DFT results

SnGeTiSiO8 (space group #44), N_O (next to 1 Ge, 1 Si and 1 Ti), 1 in 24 by DFT-r2SCAN -> total spin magnetic moment of the cell 1 Bohr magnetons, maximum atom-resolved spin moment 0.640 Bohr magnetons
Th2SbN2 (space group #139), under -2% of biaxial strain in the (001) plane by DFT-PBEsol -> unit-cell edge length a 3.930 Å, length of lattice vector c 13.88 Å [experiment: unstrained Th2SbN2 (I4/mmm): a = 4.049, c = 13.57 Å (diffraction)]
FeAl (110) surface (space group #221), 6.0 Å film by DFT-PBEsol -> total magnetic moment per atom 0.8 μ_B/atom
GaAlAsSb (11-20) surface (space group #156), 4.2 Å film by DFT-PBE -> average nearest-neighbour interatomic distance 2.485 Å, z_max − z_min of the slab's atomic positions 2.902 Å, minimum atomic pair distance r_min 2.429 Å
In2GeSiO7 (space group Cm), neutral O vacancy (site 2 of 5), 33-atom cell, from the pure elements by MACE-MPA-0 (machine-learned potential) -> ΔE_f 3.6 eV
TiW4 (110) surface (space group #12), 8.4 Å film by DFT-PBEsol -> work function 4.5 eV
In (0001) surface (space group #194), 13.8 Å film by PET-OMAD-S (machine-learned potential) -> surface energy σ 0.4 J/m^2 [experiment: In (phase not stated): mean surface energy 0.674 J/m² (high temperature, printed temperature unit doubtful)]
WMoSi2C4 (space group #156), V_Si⁰ (site 2 of 2), 32-atom cell by DFT-PBEsol -> density of states within about 0.4 eV of the Fermi energy 0.425 states/eV per atom